Benchmark for helvite (Be3Mn4Si3O12S)

### Density
| source | value | notes |
|---|---|---|
| r2SCAN+U | 3.23 g/cm³ | calculated |
| lab | 3.32 g/cm³ | helvite |
| lab | 3.3 g/cm³ | helvite |
| lab | 3.2 g/cm³ | helvine |
| lab | 3.25 g/cm³ | helvine, calculated from X-ray cell |

### Volume
| source | value | notes |
|---|---|---|
| LDA | 11.62 Å³/atom | calculated |
| PBE+U | 12.82 Å³/atom | calculated |
| r2SCANh | 12.24 Å³/atom | calculated |
| PBEsol | 12.06 Å³/atom | calculated |
| PBE | 12.46 Å³/atom | calculated |
| vdW-DF3-opt2 | 12.22 Å³/atom | calculated |
| HSE06 | 12.35 Å³/atom | calculated |
| r2SCAN0 | 12.22 Å³/atom | calculated |
| PBE0 | 12.34 Å³/atom | calculated |
| PBEsol, at 300 K with vibrations, on the crystal relaxed again in that | 12.17 Å³/atom | calculated |
| r²SCAN | 12.24 Å³/atom | calculated |
| revTPSS | 12.37 Å³/atom | calculated |
| optB88-vdW | 12.33 Å³/atom | calculated |
| RPBE | 12.86 Å³/atom | calculated |
| lab | 12.14 Å³/atom | diffraction |

### Bulk modulus
| source | value | notes |
|---|---|---|
| optB88-vdW | 116 GPa | calculated |
| rev-vdW-DF2 | 115 GPa | calculated |
| r²SCAN | 120 GPa | calculated |
| LAK | 124 GPa | calculated |
| rVV10 | 115 GPa | calculated |
| vdW-DF-cx | 115 GPa | calculated |
| PBEsol | 118 GPa | calculated |
| PBE0 | 122 GPa | calculated |
| PBE | 111 GPa | calculated |
| r2SCAN+rVV10 | 125 GPa | calculated |
| HSE06 | 122 GPa | calculated |
| LDA | 126 GPa | calculated |
| RPBE | 103 GPa | calculated |
| r2SCAN+U | 121 GPa | calculated |
| lab | 111 GPa | helvite, single crystal, single-crystal compression |

### Lattice constant a
| source | value | notes |
|---|---|---|
| HSE06 | 8.283 Å | calculated |
| r²SCAN | 8.259 Å | calculated |
| LAK | 8.302 Å | calculated |
| optB88-vdW | 8.278 Å | calculated |
| r2SCAN+D4 | 8.235 Å | calculated |
| rev-vdW-DF2 | 8.267 Å | calculated |
| PBE0 | 8.281 Å | calculated |
| r2SCAN+U | 8.296 Å | calculated |
| MS2 | 8.253 Å | calculated |
| vdW-DF-cx | 8.254 Å | calculated |
| PBE | 8.307 Å | calculated |
| BEEF-vdW | 8.351 Å | calculated |
| PBEsol | 8.217 Å | calculated |
| LDA | 8.116 Å | calculated |
| lab | 8.291 Å | helvite |
| lab | 8.25 Å | helvine |